Simulation summary

| Crystal | Space group | System | measured | Method | Result |
|---|---|---|---|---|---|
| hexagonal La2O3 | P-3m1 | F substitutional on O (F_O) (6-fold site), 11.1% F doping, -1% biaxial strain in the (0001) plane | - | DFT (PBEsol) | a 3.866 Å; unit-cell parameter c 6.145 Å; avg. dopant–NN distance (6 neighbors) 2.813 Å; relative change in mean atomic volume 0.222 % |
| ordered NiGe0.5Si0.5 | P21/m | - | - | DFT (PBEsol) | a 5.221 Å; lattice parameter b 3.376 Å; unit-cell parameter c 5.654 Å; crystal density 7.270 g/cc; mean distance to the closest neighbouring atom 2.290 Å; β (conventional cell) 90.09 ° |
| Fe1 Ni3 | I4/mmm | - | - | DFT (PBEsol) | a 3.487 Å; unit-cell parameter c 6.971 Å; crystal density 9.089 g/cc; mean distance to the closest neighbouring atom 2.465 Å; minimum distance between any two atoms 2.465 Å |
| CuP2 | P21/c | Zn substituting for Cu, 1 in 8 | - | DFT (PBEsol) | a 5.771 Å; lattice parameter b 4.794 Å; unit-cell parameter c 7.418 Å; avg. dopant–NN distance (5 neighbors) 2.419 Å; relative change in mean atomic volume 1.131 % |
| Hf1 Mg1 O8 Ta2 | P2 | - | - | DFT (PBE) | a 4.806 Å; lattice parameter b 5.762 Å; unit-cell parameter c 5.131 Å |
| I1 Sb1 Se1 | Pnma | Mg substitutional on Sb (Mg_Sb), 25% Mg doping | - | PBE+D3(BJ) | a 8.999 Å; lattice parameter b 3.983 Å; unit-cell parameter c 10.33 Å; avg. dopant–NN distance (5 neighbors) 2.761 Å; relative change in mean atomic volume -0.137 % |
| Pd1 Pt1 Si2 | Pmc21 | As substitutional on Si (As_Si) (next to 4 Pd, 2 Pt and 2 Si), 1/16 substitution | - | DFT-LDA | a 3.543 Å; lattice parameter b 5.956 Å; unit-cell parameter c 5.531 Å; avg. dopant–NN distance (8 neighbors) 2.636 Å; relative change in mean atomic volume 0.965 % |
| fcc Ca | Fm-3m | - | a = 5.588 Å (α, cF4, 298 K), density 1550 kg/m³ (α fcc, 298 K) | DFT (PBE) | a 5.526 Å; crystal density 1.578 g/cc; mean distance to the closest neighbouring atom 3.907 Å; mean nearest-neighbour (NN) distance of calcium for a coordination number of 12 3.907 Å |
| Li3FeF6 | P-31m | - | - | DFT-LDA | a 4.748 Å; unit-cell parameter c 4.755 Å |
| Co3 Ir1 Si4 | R3 | Ge substitutional on Si (Ge_Si) (next to 6 Co, 1 Ir and 6 Si), 25% Ge doping | - | r2SCAN meta-GGA | a 6.379 Å; unit-cell parameter c 7.921 Å; avg. dopant–NN distance (13 neighbors) 2.623 Å; relative change in mean atomic volume 2.903 % |
| Mo3 Te8 Zr1 | Pm | - | - | rVV10 | a 6.648 Å; lattice parameter b 3.584 Å; unit-cell parameter c 13.74 Å; crystal density 7.113 g/cc; mean distance to the closest neighbouring atom 2.803 Å; β (conventional cell) 93.65 ° |
| ordered RuGe0.25Si0.75 | R3 | Al substitutional on Ge (Al_Ge), 1/4 substitution | - | r2SCAN meta-GGA | a 6.673 Å; unit-cell parameter c 8.298 Å; avg. dopant–NN distance (13 neighbors) 2.722 Å; relative change in mean atomic volume -0.302 % |
| Al1 In1 S3 | R3c | Ge substitutional on In (Ge_In), 1/6 substitution | - | DFT (PBE) | a 6.351 Å; unit-cell parameter c 16.99 Å; avg. dopant–NN distance (6 neighbors) 2.571 Å; relative change in mean atomic volume -0.668 % |
| Mg1 O3 Zn2 | P63mc | - | - | DFT (PBEsol) | a 3.256 Å; unit-cell parameter c 15.50 Å |
| As2 K4 Zn1 | R-3m | - | a = 5.753, c = 26.866 Å (293 K, diffraction) | DFT (PBE) | a 5.789 Å; unit-cell parameter c 27.14 Å |
| Al4 Co3 Rh1 | Im-3m | Fe substitutional on Al (Fe_Al), 1/16 substitution | - | DFT (PBE) | a 5.794 Å; avg. dopant–NN distance (8 neighbors) 2.499 Å; relative change in mean atomic volume 0.103 % |